Pb5SSe3Te in I4mm was studied in rMS-RPBEl, where its direction-averaged hole mass m_h (harmonic mean) equals 0.300 m0.

Within DFT-r2SCAN, a substitutional Al impurity at the Si site (site 1 of 4) in WMoSi4C6 in P3m1 (1 in every 16 substituted) is found to have an electronic DOS in a window of about ±0.4 eV centered on the Fermi energy of 0.275 states/eV per atom.

Zr4CuC2 in Cmcm was studied in DFT-r2SCAN, where its lattice parameter a equals 3.384 Å, its b equals 11.21 Å and its unit-cell parameter c equals 11.87 Å.

A neutral missing Ti atom (site 1 of 4) in Ti9NbZn2 in P4/mmm (24-atom supercell, elemental reference states) was studied in DFT-PBEsol, where its E_f equals 2.25 eV.

Within SCAN+rVV10, the (100) Mo2CoNi surface in I4/mmm (t_film = 3.7 Å) is found to have a magnetization M of 0.51 Bohr magnetons per atom.

Within r2SCAN+rVV10, a substitutional Pb impurity at the vanadium site in Zn3V2O8 in Cmce (1 in every 4 substituted) is found to have a net magnetic moment of the simulation cell (spin only) of 0.960 μB and a largest single-site spin moment (m_max) of 0.176 μB.

The (110) surface of Heusler ScPd2Al in Fm-3m (6.7 Å film) was studied in DFT-r2SCAN, where its surface energy equals 1.36 J/m².

Sr2Rh in Fm-3m was studied in optB88-vdW (remark: doubtful: it includes the strain energy of another functional's geometry), where its formation energy from the elements equals -0.26 eV per atom.

the (010) KTaO3 surface in C2/c (t_film = 10.6 Å) was studied in DFT-HSE06, where its calculated minimum direct energy gap equals 4.816 eV. As measured, bulk KTaO3 (Pm-3m) has a smallest direct gap of 4.35 eV (single crystal, spectroscopic ellipsometry).

Within optB88-vdW, a substitutional Ru impurity at the Rh site in KRhTe2 in P-3m1 (1 in every 9 substituted) (remark: doubtful: it includes the strain energy of another functional's geometry) is found to have a substitution energy of 1.10 eV.

Within r2SCAN+rVV10, a substitutional Re impurity at the Co site in Co3Si in P63/mmc (1 in every 18 substituted) is found to have an electronic DOS in a window of about ±0.4 eV centered on the Fermi energy of 1.040 states/eV per atom.

Ti2Te3Se3 in Pm was studied in r2SCAN+rVV10, where its electronic DOS in a window of about ±0.4 eV centered on the Fermi energy equals 0.256 states/eV per atom.